We ran PBE+D2 on GeSc₄Te₇ in P-3m1 and found that its electron effective mass is 0.58 m_e.

We ran MACE-MPA-0 (machine-learned potential) on hcp Ru in P63/mmc (-2.4% biaxial strain in the (11-20) plane) and found that its lowest optical phonon at the zone centre (negative if imaginary) is 197.6 cm⁻¹.

We ran DFT (r2SCAN) on PbIn₂O₄ in Ama2 ([001]–[010] shear strain: +1.5%) and found that its calculated band gap is 2.9 eV.

We ran PBEsol+D3 on gallium antimonide-I and found that its volume is 29 Å³/atom.

We ran DFT (PBE) on SnPbGe₂ in P-4m2 (-2% [001] uniaxial strain) (remark: doubtful: it includes the strain energy of another functional's geometry) and found that its energy relative to the unstrained cell is 4.933 meV/atom.

When MoReTe₄ in P-6m2 (at 2 GPa) is calculated with hybrid DFT (HSE06), the largest spin moment on one atom is 0.939 μB.

We ran MS2 on AlTaO4 in P2/c (remark: doubtful: it includes the strain energy of another functional's geometry) and found that its formation energy is -3.1 eV/atom.

When WMoS4 in P-6m2 is calculated with HSE06@PBE, the calculated band gap is 1.4 eV. Experimentally, WMoS4 (alloy, P63/mmc) has a band gap of 1.4 eV (photoluminescence at ambient conditions).

We ran AM05 on Pt₆GeSi₂ in P-62m (remark: doubtful: it includes the strain energy of another functional's geometry) and found that its formation energy is -0.6 eV/atom.

We ran WC on CuAuTe in Cmcm and found that its density of states within about 0.2 eV of the Fermi level is 0.225 states/eV per atom.

When Ag3Cu4Al3 in P3m1 (+3% biaxial strain in the (0001) plane) is calculated with EAM (force field), the energy relative to the unstrained cell is 14.26 meV/atom and the mean in-plane stress, positive in tension is 4.687 GPa.

When TaTiS₃Te in P3m1 (at 0.5 GPa) is calculated with r2SCAN+D3(BJ), the volume is 21 Å³/atom.

When Y₂ZnO₄ in R3m (-4.5% (11-20) biaxial strain) is calculated with revPBE, the electron effective mass is 0.43 m_e.

When ordered Sn₀.₁₂₅Ge₀.₆₂₅Si₀.₂₅ in P3m1 (ordering with P3m1 symmetry, 30% of pairs unlike) is calculated with PET-MAD-S 1.6 (machine-learned potential), the volume is 24 Å³/atom.

We ran DFT (PBE) on HfTiSn2O8 in P3m1 (+1.5% uniaxial strain along [0001], other dimensions held) and found that its energy relative to the unstrained cell is 1.881 meV/atom and its uniaxial stress, positive in tension is 1.604 GPa.

We ran HSE06@PBE on β-tin monoselenide (+1.6% [001] uniaxial strain) (remark: doubtful) and found that its calculated smallest direct gap is 0.736 eV. When unstrained SnSe (orthorhombic, Pnma) is measured, the smallest direct gap is 1.2 eV (300 K).